{"compound": "rhombohedral manganese bismuth telluride", "space_group": "R-3m", "method": "MS2", "bulk modulus [GPa]": 22}
{"compound": "triclinic cupric tungstate", "experiment": "bulk modulus 139 GPa (triclinic cuproscheelite, high-pressure powder x-ray diffraction)", "method": "PBE0, Reuss's bound, as under hydrostatic pressure", "bulk modulus [GPa]": 63}
{"compound": "szomolnokite (FeSO₄·H₂O)", "experiment": "bulk modulus 45.2 GPa (high-pressure XRD)", "method": "BEEF-vdW", "bulk modulus [GPa]": 45}
{"compound": "alpha-scandium", "experiment": "bulk modulus 56.7 GPa (α, hcp, 300 K)", "method": "PET-OMat, Reuss's bound at 300 K, on a structure that the potential relaxed and DFT didn't", "bulk modulus [GPa]": 49}
{"compound": "α-nickel sulphide", "experiment": "bulk modulus 156 GPa (NiAs type, isothermal, powder XRD)", "method": "HSEsol", "bulk modulus [GPa]": 120}
{"compound": "gadolinium ferrite perovskite", "experiment": "bulk modulus 182.9 GPa (orthorhombic perovskite, single crystal, high-pressure single-crystal X-ray diffraction)", "method": "PBE+U, under hydrostatic pressure", "bulk modulus [GPa]": 168}
{"compound": "B2 caesium iodide", "experiment": "bulk modulus 12.4 GPa (298 K, adiabatic)", "method": "optB88-vdW", "bulk modulus [GPa]": 14}
{"compound": "cubic Laves phase lanthanum dialuminide", "space_group": "Fd-3m", "experiment": "bulk modulus 69 GPa", "method": "vdW-DF-cx", "bulk modulus [GPa]": 72}
{"compound": "antigorite (Mg₄₈Si₃₄O₈₅(OH)₆₂)", "method": "B3LYP", "bulk modulus [GPa]": 60}
{"compound": "orthorhombic barium magnesium tetrafluoride", "space_group": "Cmc2₁", "experiment": "bulk modulus 60.65 GPa (orthorhombic, 293 K, adiabatic, Hill average of measured single-crystal constants, ultrasonic pulse)", "method": "PBEsol, Reuss's bound at 300 K, on the crystal relaxed again in that", "bulk modulus [GPa]": 55}
{"compound": "gillespite (BaFeSi₄O₁₀)", "experiment": "bulk modulus 62 GPa (gillespite I (tetragonal), single crystal, isothermal, static compression)", "method": "LAK, Reuss's bound, as under hydrostatic pressure", "bulk modulus [GPa]": 84}
{"compound": "sanmartinite (zinc tungsten oxide)", "experiment": "bulk modulus 145 GPa (wolframite)", "method": "HSE06+D3", "bulk modulus [GPa]": 165}
{"compound": "tetragonal Eu1 Ge3 Ir1", "space_group": "I4mm", "experiment": "bulk modulus 100 GPa (powder, 295 K, synchrotron XRD to 38 GPa in neon)", "method": "revPBE+D3", "bulk modulus [GPa]": 104}
{"compound": "rock-salt lead monotelluride", "space_group": "Fm-3m", "experiment": "bulk modulus 45.6 GPa (rock salt, 0 K, ultrasonic wave velocity in single crystal)", "method": "DFT-r2SCAN", "bulk modulus [GPa]": 42}
{"compound": "diamond cubic Si", "space_group": "Fd-3m", "experiment": "bulk modulus 97.9 GPa (298 K, adiabatic, Voigt-Reuss-Hill average)", "method": "optB88-vdW", "bulk modulus [GPa]": 88}
{"compound": "filled skutterudite PrRu₄P₁₂", "experiment": "bulk modulus 207 GPa (give or take 12, at room temperature, by x-ray diffraction under pressure, on a powder)", "method": "revPBE+D3", "bulk modulus [GPa]": 186}
{"compound": "crednerite CuMnO₂", "experiment": "bulk modulus 116 GPa (monoclinic distorted delafossite, powder, synchrotron XRD in diamond anvil cell)", "method": "DFT-HSE06", "bulk modulus [GPa]": 120}
{"compound": "dwornikite (NiSO₄·H₂O)", "experiment": "bulk modulus 60 GPa (monoclinic kieserite type (alpha), high-pressure crystallography)", "method": "BLYP, Reuss's bound, as under hydrostatic pressure", "bulk modulus [GPa]": 52}
{"compound": "zinc-blende aluminum monophosphide", "space_group": "F-43m", "experiment": "bulk modulus 95 GPa", "method": "DFT-PBEsol", "bulk modulus [GPa]": 87}
{"compound": "NaOsO3", "space_group": "Pnma", "experiment": "bulk modulus 152 GPa (orthorhombic perovskite, synchrotron XRD compression to 41 GPa)", "method": "DFT-HSE06", "bulk modulus [GPa]": 171}
{"compound": "monoclinic Ca1 Fe1 O6 Si2", "space_group": "C2/c", "experiment": "bulk modulus 118 GPa (single crystal, single-crystal X-ray P-V data to 9.97 GPa)", "method": "DFT-r2SCAN", "bulk modulus [GPa]": 118}
{"compound": "monoclinic copper germanium sulphide", "method": "r2SCAN+D4", "bulk modulus [GPa]": 85}
{"compound": "rutile MgF2", "space_group": "P42/mnm", "experiment": "bulk modulus 97.1 GPa (rutile, single crystal, 298 K, isothermal, K' fixed at 5.1, X-ray diffraction compression)", "method": "HSE06+D3", "bulk modulus [GPa]": 107}
{"compound": "Ca3Cr2Si3O12", "space_group": "Ia-3d", "experiment": "bulk modulus 162 GPa (uvarovite, powder, isothermal, static compression)", "method": "r2SCAN+D3", "bulk modulus [GPa]": 165}